Calculated properties

Ba$_{2}$Pd$_{2}$Si (#43) / r²SCAN / principal component of the electric field gradient at the barium site: -15.6 ×10²¹ V/m² / EFG asymmetry parameter η at the Ba site: 0.63 / unsigned quadrupole coupling constant (QCC) of Ba: 88.8 MHz / highest-frequency Ba NQR line: 47.2 MHz / principal component of the electric field gradient at the palladium site: -15.9 ×10²¹ V/m² / EFG asymmetry parameter η at the Pd site: 0.59
Cs2K3CuAs2 (P63/mmc) / r2SCAN+rVV10 / dE_g/dP: 104 meV/GPa / computed change in band gap per unit volumetric strain: -1.88 eV / computed direct band gap deformation potential ∂E$_{g}$,dir/∂ln V: -2.45 eV / bulk modulus B: 18.0 GPa
AgCa$_{5}$In$_{4}$ (#123) / r²SCAN / Fermi-level DOS projected onto Ca 3d orbitals (per eV per Ca atom): 0.39 / Fermi-level DOS projected onto Ag 4d orbitals (per eV per Ag atom): 0.026 / Fermi-level DOS projected onto In 5s orbitals (per eV per In atom): 0.048 / Fermi-level DOS projected onto In 5p orbitals (per eV per In atom): 0.49
AgC$_{4}$O$_{12}$Zn$_{3}$ (#5) / r²SCAN / E$_{f}$: -1.38 eV/atom
Ag7Zn4Al (C2/m) / r²SCAN / interband ε$_{2}$ averaged over 800–2500 nm: 15
LaMgRh2Ga2 (P-3m1) / r²SCAN / d$_{NN}$(Rh–Ga): 2.53 Å / d$_{NN}$(Mg–Rh): 2.73 Å / d$_{NN}$(La–Ga): 3.24 Å
Mn2SnS6 (C2/m) / r2SCAN+rVV10 / d$_{NN}$(Mn–S): 2.32 Å / d$_{NN}$(Sn–S): 2.53 Å
CrLa$_{2}$S$_{6}$Sc (#14) / r²SCAN / d$_{NN}$(Cr–S): 2.40 Å / d$_{NN}$(Sc–S): 2.53 Å / d$_{NN}$(La–S): 2.87 Å
As$_{2}$Pd$_{3}$S$_{8}$ (#164) / r2SCAN+rVV10 / incompressibility: 21 GPa
Ba2Sr2BiSbO (I4mm) / r2SCAN+rVV10 / energy above hull (E$_{hull}$): 0.0 meV atom⁻¹ / cohesive energy per atom: 4.19 eV/atom / theoretical density: 5.69 g/cc / heat of formation with spin-orbit effects included: -1.825 eV/atom
GaLaNi$_{3}$Pd (#10) / r²SCAN / incompressibility: 136 GPa
IrNiO$_{6}$Sr$_{3}$ (#167) / r2SCAN+U shifted to the HSE06 gap / lowest photon energy with direct absorption coefficient α$_{dir}$ ≥ 10 μm⁻¹: 1.64 eV / maximum theoretical PV efficiency for a 0.5-micrometer-thick absorber (direct absorption only): 21.2 %
C6H8Cl2N4S2 (P21/c) / r2SCAN+rVV10 shifted to the HSE06 gap / n(589 nm) at 49° from the a axis: 1.68 / index of refraction at 589 nm for light polarized 40° from the c-axis: 2.10 / real part of the refractive index for E ∥ b at 589 nm: 2.14
CuGa$_{3}$Pd$_{4}$Y$_{2}$ (#115) / r²SCAN / Fermi-level DOS projected onto Y 4d orbitals (per eV per Y atom): 0.78 / Fermi-level DOS projected onto Pd 4d orbitals (per eV per Pd atom): 0.18 / Fermi-level DOS projected onto Cu 3d orbitals (per eV per Cu atom): 0.11 / Fermi-level DOS projected onto Ga 4s orbitals (per eV per Ga atom): 0.044 / Fermi-level DOS projected onto Ga 4p orbitals (per eV per Ga atom): 0.47
Ni6RhZn2 (C2/m) / r²SCAN / m(Rh): 0.43 μ_B
BaNi2Ir (R3m) / r²SCAN / d$_{NN}$(Ni–Ir): 2.43 Å / nearest-neighbour spacing d(Ni–Ni): 2.44 Å / d$_{NN}$(Ba–Ni): 2.90 Å
In$_{3}$Y$_{5}$ (#193) / r²SCAN / E$_{f}$: -0.54 eV/atom
C$_{9}$H$_{10}$N$_{4}$O$_{2}$S (#2) / r2SCAN+rVV10 / hole eff. mass (11° from c): 1.7 m0 / m*$_{h}$ (19° off [11$\bar{1}$]): 7.6 m0 / m*$_{h}$ (10° off [1$\bar{1}$0]): 12 m0
Ca2IrCu3Sn4 (P-4m2) / r²SCAN / mean atoms-in-molecules (AIM) charge on Ca: 1.44 e / mean atoms-in-molecules (AIM) charge on Ir: -1.28 e / mean atoms-in-molecules (AIM) charge on Cu: -0.40 e / mean atoms-in-molecules (AIM) charge on Sn: -0.10 e
PtO$_{2}$ (platinum dioxide) (#166) / r2SCAN+rVV10 / dE_g/dP: -40.7 meV/GPa / computed change in band gap per unit volumetric strain: 2.43 eV / computed direct band gap deformation potential ∂E$_{g}$,dir/∂ln V: -0.11 eV / bulk modulus B: 59.6 GPa; vs experiment: PtO2 (Pa-3): bulk modulus 314 GPa
BIrRh (#11) / r²SCAN (remark: metallic, and in good metals electrons carry most of the heat) / bulk modulus divided by modulus of rigidity: 2.59 / longitudinal speed of sound: 5.28 km s⁻¹ / v$_{t}$: 2.66 km s⁻¹ / average sound velocity: 2.99 km s⁻¹ / Debye temp.: 391 K / minimum lattice thermal conductivity κ$_{min}$: 1.1 W m⁻¹ K⁻¹
Cd(OH)Cl (cadmium hydroxychloride) (#186) / r2SCAN+rVV10 / in-plane (ab) hole effective mass: 1.8 m0 / effective mass of holes in the c direction: 3.3 m0
Ag$_{3}$Au$_{12}$Sn (#123) / r²SCAN / electronic DOS at the Fermi energy: 0.29 per eV per atom
Ag$_{2}$AuCa$_{6}$ (#71) / r²SCAN / nearest-neighbour spacing d(Ag–Ag): 2.74 Å / d$_{NN}$(Ca–Ag): 3.00 Å / d$_{NN}$(Ca–Au): 3.19 Å
Co$_{3}$Fe$_{3}$Ga$_{2}$ (#47) / r2SCAN + spin-orbit coupling / MCA constant: 0.51 MJ/m³ / E$_{MAE}$: 0.050 meV per magnetic atom / anisotropy field B$_{a}$: 0.85 T / magnetic hardness parameter κ: 0.53 / upper bound on (BH)_max: 448 kJ/m³ / magnetic polarization J (spin only): 1.50 T
Cl$_{6}$In$_{2}$Np (#136) / r2SCAN+rVV10 / m$_{e}$* (DOS): 12 m0 / N$_{c}$ at 300 K: 1.1e+21 cm^-3 / energy difference from the first conduction band to the next with the same spin: 0.00 eV / hole effective mass: 0.98 m0 / m$_{h}$* (DOS): 1.0 m0 / valence-band effective DOS at 300 K: 2.7e+19 cm^-3
AlLa$_{2}$Se (#63) / r2SCAN+rVV10 / reflectivity for light of wavelength 450 nm: 38 % / reflectivity for light of wavelength 550 nm: 40 % / reflectivity for light of wavelength 633 nm: 44 % / reflectivity for light of wavelength 650 nm: 45 %
CsRb2AcF6 (C2/m) / HSE06 / computed smallest direct band-gap energy E$_{g}$,dir: 7.17 eV / computed E$_{g}$^SOC: 6.92 eV / computed E$_{g}$^dir (with SOC): 6.92 eV
RhCu5 (C2/m) / r²SCAN / bare plasma frequency ω$_{pl}$: 4.78 eV / √⟨v_F²⟩: 5.14 ×10⁵ m/s / bulk resistivity × electron mean free path: 11.7 ×10⁻¹⁶ Ω m² / lowest plasma frequency ω$_{p}$: 4.43 eV / Drude plasma energy (maximum over directions): 5.39 eV / ρλ along the most favorable axis: 9.55 ×10⁻¹⁶ Ω m²
C$_{15}$H$_{18}$O$_{2}$S (#4) / r2SCAN+rVV10 / electron effective mass along [010]: 0.92 m0 / effective electron mass in the a direction: 3.9 m0
F$_{2}$OTe (#29) / r2SCAN+rVV10 / effective mass of holes in the c direction: 1.9 m0 / hole effective mass along a: 5.0 m0
Au$_{6}$PdZn$_{2}$ (#12) / r²SCAN / rigidity modulus: 24.8 GPa / Young's modulus: 70.3 GPa / Poisson ratio: 0.42 / theoretical density: 15.9 g/cc / bulk modulus B: 142 GPa / universal anisotropy index (5G_V/G$_{R}$ + K$_{V}$/K$_{R}$ − 6): 2.5